Computed values

| Crystal | Symmetry | Case | Method | Remark | Result | experimental value |
|---|---|---|---|---|---|---|
| alpha-quartz silica | No. 152 | (0001) plane strained biaxially by +3% | GGA-PBEsol | - | calculated band gap 5.6 eV | unstrained SiO2 (quartz, P3121): band gap = 9.0 eV (approximate) |
| 3C-silicon carbide | No. 216 | pressurized to 9 GPa | PET-OMat-S (machine-learned potential) | - | mean lattice thermal conductivity at 300 K 532.6 W/(m K); mean lattice thermal conductivity at 300 K with a single isotope of each element 633.7 W/(m K) | SiC (β, F-43m) at ambient pressure: thermal conductivity = 4.9 W/(cm K), or 490 W/(m K) |
| D022 TiAl3 | I4/mmm | at 6 GPa | GGA-PBEsol | - | change in volume -4.763 % | - |
| calcium cyanamide | No. 166 | (0001) plane strained biaxially by +1.6% | GGA-PBEsol | - | volume 15 Å³/atom | unstrained CaCN2 (R-3m): volume = 14.54 Å³/atom (diffraction) |
| cubic boron arsenide | - | - | PET-OMat-S (machine-learned potential) | - | volume 14 Å³/atom | volume = 13.63 Å³/atom (diffraction) |
| L12 MgAg3 | Pm-3m | -1.6% biaxial strain in the (001) plane | GGA-PBE | - | volume 18 Å³/atom | unstrained MgAg3 (Pm-3m): volume = 17.34 Å³/atom (diffraction) |
| A-type lanthanum oxide | - | -1.2% [0001] uniaxial strain | GGA-PBEsol | - | energy relative to the unstrained cell 0.673 meV/atom; uniaxial stress, positive in tension -1.056 GPa | - |
| cubic zinc selenide | - | pressurized to 3 GPa | GGA-PBE | - | calculated smallest direct gap 1.335 eV | ZnSe (F-43m) at ambient pressure: band gap = 2.82 eV |
| hcp rhenium | - | pressurized to 5 GPa | GGA-PBEsol | - | density of states within about 0.2 eV of the Fermi level 0.777 states/eV per atom; Drude plasma energy (mean over directions) 7.852 eV; Drude plasma energy (in the basal plane) 7.229 eV; Drude plasma energy (along c) 8.970 eV; resistivity times mean free path, ρλ (mean over directions) 5.747 10⁻¹⁶ Ω m²; resistivity times mean free path, ρλ (in the basal plane) 6.742 10⁻¹⁶ Ω m² | - |
| rhombohedral lanthanum oxyfluoride | - | - | GW (G0W0 from PBE) | - | calculated band gap 7.0 eV | - |
| LaIrSi$_3$ | No. 107 | (001) plane strained biaxially by +1% | GGA-PBEsol | - | volume 18 Å³/atom | unstrained LaIrSi3 (I4mm): volume = 18.04 Å³/atom (diffraction) |
| TaNbN2 | P-3m1 | - | r²SCAN | - | volume 11 Å³/atom | - |
| MgSiS3 | R-3 | - | PET-OMAD-S (machine-learned potential) | without LO-TO splitting | top optical phonon 465 cm-1 | - |
| TiMoN | R3m | - | GGA-PBEsol | - | lowest optical phonon at the zone centre (negative if imaginary) 203.0 cm⁻¹ | - |
| lithium gallate | No. 141 | - | r²SCAN | - | density 5.210 g/cm³; mean distance to the nearest neighbour 1.971 Å; lattice constant a 4.034 Å; lattice constant c 8.512 Å; mean distance from the Ga site to its 6 nearest neighbours 2.001 Å | LiGaO2 (orthorhombic, Pna21): density = 4.175 g/cm³ |
| WTiCSi | No. 25 | - | revTPSS | doubtful: it includes the strain energy of another functional's geometry | energy of formation -0.2 eV/atom | - |